crystal & symmetry & method & result & experimental value \\
\hline
CuZn$_{3}$AlTe$_{5}$ & C222$_{1}$ & r2SCAN & calculated least direct gap 1.57 eV & - \\
Rb$_{2}$MnCl$_{4}$ & I4/mmm & PBE & calculated least direct gap 2.44 eV & - \\
SrYFeO$_{4}$ & P4/nmm & r²SCAN+U & calculated least direct gap 2.75 eV & - \\
Bi2PtO2S2 & Immm & HSE06 & calculated least direct gap 2.34 eV; density 9.28 g/cm³ & - \\
SbO$_{2}$F & Pnma & HSE06 & calculated least direct gap 3.34 eV & - \\
NaTl$_{2}$IrF$_{6}$ & Fm-3m & HSE06 & calculated least direct gap 3.65 eV & - \\
Cd$_{2}$PtO$_{4}$ & Pbam & HSE06 & calculated least direct gap 2.13 eV; density 9.43 g/cm³; energy above competing phases -7 meV/atom & - \\
ilmenite-type LiNbO3 & R-3 & HSE06 & calculated least direct gap 5.61 eV; density 4.41 g/cm³ & LiNbO3 (R3c): smallest direct gap = 4.0 eV (single crystal, 298 K, direct transition); LiNbO3 (trigonal 3m, R3c): density = 4.64 g/cm³ (single crystal) \\
CsCl-type TlBr & Pm-3m & HSE06 & calculated least direct gap 2.46 eV & smallest direct gap = 3.02 eV \\
BaBiO2I & P4/mmm & HSE06 & calculated least direct gap 2.37 eV & - \\
Rb$_{2}$TeO$_{4}$ & I4/mmm & HSE06 & calculated least direct gap 3.80 eV & - \\
TlCd(NO$_{2}$)$_{3}$ & R3 & r2SCAN & calculated least direct gap 2.50 eV & - \\
ordered Rb$_{0.25}$K$_{0.75}$Cl & Pm-3m & r²SCAN+rVV10 & calculated least direct gap 5.67 eV & - \\
LiBa$_{2}$AuSb$_{2}$ & P-6m2 & HSE06 & calculated least direct gap 0.11 eV & - \\
MgSiO$_{3}$ post-perovskite & Cmcm & HSE06 & calculated least direct gap 7.10 eV; density 4.12 g/cm³; energy above competing phases 251 meV/atom & MgSiO3 (enstatite (orthorhombic), Pbca): density = 3.18 g/cm³ (synthetic); MgSiO3 (enstatite, Pbca): band gap = 8.8 eV (300 K, normal-incidence specular reflectance) \\
Cu$_{3}$SbSe$_{3}$ & Pnma & HSE06 & calculated least direct gap 1.49 eV & - \\
Al2SiO4F2 & Cm & r2SCAN & calculated least direct gap 6.94 eV & - \\
RbP$_{3}$O$_{8}$ & C2 & r2SCAN & calculated least direct gap 5.76 eV & - \\
Ca$_{3}$La$_{2}$Sb$_{4}$ & P6$_{3}$/mcm & r²SCAN+rVV10 & calculated least direct gap 0.23 eV & - \\
Ca$_{9}$Si$_{3}$Sb$_{2}$ & Pnma & HSE06 & calculated least direct gap 0.85 eV & - \\
Cd(OH)Cl·2H$_{2}$O & P1 & r²SCAN+rVV10 & calculated least direct gap 3.53 eV & - \\
Na$_{3}$PO$_{4}$ & I-42m & HSE06 & calculated least direct gap 5.82 eV; density 2.50 g/cm³; energy above competing phases 23 meV/atom & - \\
chalcopyrite CdGeAs$_{2}$ & - & HSE06 & calculated least direct gap 0.52 eV & band gap = 0.57 eV \\
Ac2MnPdO6 & P21/c & r²SCAN+U & calculated least direct gap 0.62 eV & - \\